Calculated properties

As measured, O4 W1 Zn1 (wolframite, monoclinic, P2/c) has a highest zone-centre phonon of 908 cm⁻¹ (powder, 300 K, Raman scattering). At the DFT-PBEsol level, tetragonal O4 W1 Zn1 (I41/a, No. 88) (remark: without LO-TO splitting) shows a top zone-centre optical mode of 872 1/cm. At the DFT-r2SCAN level, rhombohedral ordered Cd0.6Zn0.4Se0.4Te0.6 (R3m, No. 160) shows a lowest ω_opt(Γ) (< 0 if imaginary) of 23.95 1/cm. At the DFT-PBEsol level, tetragonal Co1 Fe1 Ge2 Sc1 (I-4m2, No. 119) ((001) plane strained biaxially by -1.5%) shows a lowest ω_opt(Γ) (< 0 if imaginary) of 142.2 1/cm. According to DFT-PBEsol, ScCoC2 (Amm2) (remark: without LO-TO splitting) has a top zone-centre optical mode of 1364 1/cm. According to DFT (LDA), tetragonal Cu1 La2 O2 (I4/mmm, No. 139) has a ΔEf of -2.39 eV per atom. According to DFT-PBEsol, tetragonal Ge2 Ta1 Zn1 (P4/nmm, No. 129) has a ΔEf of -0.06 eV per atom. At the PBEsol+D3 level, rhombohedral F (R-3m, No. 166) (remark: without LO-TO splitting) shows a top zone-centre optical mode of 1013 1/cm. At the HSE12s+SOC level, SrAuCuSi2 (I-4m2) shows a V/N of 18.6 Å^3/atom. According to DFT-r2SCAN, monoclinic Pb2 Se1 Sn1 Te3 Zn1 (Pm, No. 6) has a calculated band gap Eg of 0.56 eV. According to PET-OMat-S+D3(BJ) (machine-learned potential), Li2YAlSeS3 (Pm) has an incompressibility of 57 GPa. According to DFT-HSE06, cubic Al8 Ni3 Pt1 (Pm-3m, No. 221) has a density of states N(E) averaged over approximately EF ± 0.4 eV of 0.347 states/eV per atom, an arithmetic mean of the Voigt and Reuss shear moduli of 52.72 GPa, a Hill Young's modulus EH of 138.7 GPa, a ΔH_mix relative to PtAl2 (Fm-3m) and NiAl2 (Fm-3m) of 3.913 meV/atom, an isotropic Poisson ratio (VRH) of 0.315 and an aggregate compressional wave velocity VP of 6.104 km/s. Measurements on unstrained Se1 Zn1 (zinc blende, F-43m) find a highest zone-centre phonon of 205 cm⁻¹ (powder, 300 K, Raman scattering). At the PET-OMat-S (machine-learned potential) level, rhombohedral Se1 Zn1 (R3m, No. 160) ((0001) plane strained biaxially by +2%) (remark: without LO-TO splitting) shows a top zone-centre optical mode of 221 1/cm. According to DFT-HSE06, Zr4CuAg (P4/mmm) has a lowest ω_opt(Γ) (< 0 if imaginary) of 74.85 1/cm. According to DFT-PBEsol, monoclinic Pb1 Se2 Zn1 (Cm, No. 8) has a static dielectric constant of 13.8. According to DFT-PBEsol, tetragonal Br2 Cs1 F4 Rb1 Te1 (I-4m2, No. 119) has an incompressibility of 13 GPa. According to DFT-r2SCAN, rhombohedral Al1 C1 Nb2 (R3m, No. 160) (remark: without LO-TO splitting) has a top zone-centre optical mode of 632 1/cm. According to MACE-MPA-0 (machine-learned potential), monoclinic Al1 Ga3 N3 P1 (Pm, No. 6) has a ΔEf of -0.50 eV per atom. According to DFT-PBEsol, tetragonal Ca1 Cs1 P1 (P4/nmm, No. 129) (+1% biaxial strain parallel to (001), zero out-of-plane strain) has a lowest ω_opt(Γ) (< 0 if imaginary) of 47.26 1/cm, an average electronic part of the relative permittivity of 6.023, a directionally averaged long-wavelength refractive index of 2.454 and a birefringence (ne − no) of -0.031. According to DFT-r2SCAN, rhombohedral As1 In2 N1 (R3m, No. 160) (remark: without LO-TO splitting) has a top zone-centre optical mode of 486 1/cm. At the DFT-r2SCAN level, PbWF6 (R-3) shows a V/N of 16.7 Å^3/atom. According to DFT-r2SCAN, hexagonal Cd1 K1 P1 (P63/mmc, No. 194) has a CBM effective mass of 0.08 m_0. According to EAM (force field), Co5PtCu6 (P-62m) has a V/N of 11.6 Å^3/atom. According to DFT-HSE06, tetragonal Ba2 O6 Sb1 Tl1 (I4/m, No. 87) (4 GPa) has a V/N of 14.4 Å^3/atom. According to EAM (force field), hexagonal Cu1 Pd1 Ta1 (P-6m2, No. 187) has a V/N of 15.3 Å^3/atom. In experiments on unstrained SnO2 (rutile, P42/mnm), the band gap is 3.5 eV. According to DFT-HSE06, rutile SnO2 ((110) plane strained biaxially by -2%) has a calculated smallest direct gap of 3.229 eV. According to DFT-r2SCAN, rhombohedral Mo4 O16 Pb1 Sn3 (R3, No. 146) has a V/N of 16.5 Å^3/atom. At the DFT-HSE06 level, rhombohedral ordered Ga0.8Al0.2P0.2As0.8 (R3m, No. 160) (-2.25% biaxial strain parallel to (0001), zero out-of-plane strain) shows a calculated smallest direct gap of 1.858 eV, a strain-induced change in total energy of 14.37 meV/atom and a mean in-plane normal stress in the tension-positive convention of -4.795 GPa. At the PBEsol+D3 level, tetragonal Al1 In1 Mg1 Te4 (I-4, No. 82) (-2% uniaxial strain parallel to [100]) shows a calculated band gap Eg of 1.07 eV. According to DFT-HSE06, cubic Cl1 Li6 O5 P1 (F-43m, No. 216) has a calculated band gap Eg of 7.32 eV. According to MACE-MPA-0 (machine-learned potential), tetragonal As4 Be1 Cd1 Sn2 (I-42m, No. 121) has a V/N of 25.7 Å^3/atom. According to DFT-PBEsol, tetragonal Ag1 Ru2 (I4/mcm, No. 140) has a density of states N(E) averaged over approximately EF ± 0.2 eV of 1.228 states/eV per atom, an intraband plasma frequency ωp (isotropic average) of 3.359 eV, a free-carrier plasma energy in the ab plane of 3.300 eV, a c-axis unscreened plasma energy of 3.473 eV, a direction-averaged resistivity scaling figure of merit (ρ0λ) of 10.96 10⁻¹⁶ Ω m² and a resistivity–mean free path product in the basal plane of 10.75 10⁻¹⁶ Ω m². According to LDA (VWN), NbRuRhCu (Pmmm) has a density of states N(E) averaged over approximately EF ± 0.2 eV of 0.932 states/eV per atom and a mean magnitude of the group velocity on the Fermi surface of 2.762 10⁵ m/s.